Simulation summary

The (10-10) surface of Sr2Ni3 [P-3m1] (3.5 Å film) was studied in PBEsol+SOC, where its calculated bandgap equals 0.00 eV.
A 2D form of SnWS₂Te₂ [Cm] (3-layer-thick film) was studied in HSE12s, where its calculated bandgap equals 0.00 eV.
Within evGW0@r2SCAN, a 2D form of 1T-CaI₂ (1-layer slab) is found to have a calculated bandgap of 7.82 eV. Experimentally, bulk CaI2 (P-3m1) has a band gap of 6.0 eV.
Au4In3Sb [Pmm2] was studied in r2SCAN+D3(BJ)-ATM, where its calculated bandgap equals 0.00 eV.
The (112̄0) face of GaPtCa [P6̄m2] (8.6 Å thick layer) was studied in HISS, where its calculated bandgap equals 0.00 eV.
Within HSE06, WRu3Si2 [P4/mmm] is found to have a calculated bandgap of 0.00 eV.
The (100) face of Pd₃Co [I4/mmm] (3.8 Å thick layer) was studied in HSE06, where its calculated bandgap equals 0.00 eV.
The (100) face of SnPb₄S₅ [I4/m] (9.3 Å thick layer) was studied in LDA (remark: doubtful: the cells may differ in a second way, such as a distortion that only some of them made, so their differences needn't come from the stated change), where its calculated bandgap equals 0.95 eV. As measured, bulk Pb0.8Sn0.2S (alloy, Pnma) has a band gap of 1.22 eV (295 K, diffuse reflectance).
The (101̄0) face of GaPd₂Sr [P6₃/mmc] (11.3 Å thick layer) was studied in HSEsol, where its calculated bandgap equals 0.00 eV.
The (001) face of NiRuSi [Pnma] (10.4 Å thick layer) was studied in HSE06, where its calculated bandgap equals 0.00 eV.
Within HSE06, Ga₂PdSc₃ [P4/mmm] is found to have a calculated bandgap of 0.00 eV.
Within HSE06, Au₂PdMg₈ [Immm] is found to have a calculated bandgap of 0.00 eV.
Within SG4, the (101̄0) face of Al₂Cu₃Ti [P6₃/mmc] (10.6 Å thick layer) is found to have a calculated bandgap of 0.00 eV.
Al₂AuTi₃ [P4/mmm] was studied in HSE06, where its calculated bandgap equals 0.00 eV.
Au₄Ti [I4/m] was studied in SOGGA, where its calculated bandgap equals 0.00 eV.
Within HSE06, the (001) face of HgCdTe₂ [Pnma] (12.0 Å thick layer) is found to have a calculated bandgap of 1.50 eV.
Within HSE06, the (100) face of W₂Nb₅ [I4/mmm] (6.4 Å thick layer) is found to have a calculated bandgap of 0.00 eV.
Within HSE06+D3, a 2D form of PdSe₆I₂ [P1̄] (3-layer-thick film) is found to have a calculated bandgap of 1.80 eV.
Within M06-SX, Al₆Mn₂YLa [Fm3̄m] is found to have a calculated bandgap of 0.00 eV.
A sheet of Re2SSe2Te [P-1] (2 layers) was studied in HSE06+D3, where its calculated bandgap equals 1.66 eV.
VCl₂I [Cmcm] was studied in HSE06 (remark: doubtful), where its calculated bandgap equals 1.36 eV.
Within LDA, a 2D form of CaGe₂As₂ [R3̄m] (3-layer-thick film) is found to have a calculated bandgap of 0.00 eV.
Within HSE06, the (101̄0) face of Al₃NiTi₂ [P6₃/mmc] (13.2 Å thick layer) is found to have a calculated bandgap of 0.00 eV.
Within HSE06, La₂GdO₃ [P3̄m1] is found to have a calculated bandgap of 0.00 eV.
Within r2SCAN, CuSbS₂ [C2/c] is found to have a calculated bandgap of 0.00 eV. Experimentally, CuSbS2 (Pnma) has a band gap of 1.5 eV (approximate).
The (100) face of In₃Hf₂Mg [Cmmm] (8.3 Å thick layer) was studied in r2SCAN+SOC, where its calculated bandgap equals 0.00 eV.
Within r2SCAN+D3(BJ), SiSTe [P21/c] is found to have a calculated bandgap of 2.19 eV.
Within mTASK, a 2D form of AsSe₂ [C2/m] (3-layer-thick film) is found to have a calculated bandgap of 1.41 eV.
Within PBEsol, the (010) face of Ti₃Zr₂C₅ [Immm] (8.9 Å thick layer) is found to have a calculated bandgap of 0.00 eV.
Within HSE06, the (110) face of AgLa₂P₂O [C2/m] (8.0 Å thick layer) is found to have a calculated bandgap of 1.28 eV.
Within HSE06, the (101̄0) face of AuIr₂Y₃Mg₃ [P6̄2m] (12.7 Å thick layer) is found to have a calculated bandgap of 0.00 eV.
A (100)-oriented film of Al₃Ag₅ (~9 Å thick ({103} of the parent tetragonal lattice)) was studied in HSE06, where its calculated bandgap equals 0.00 eV.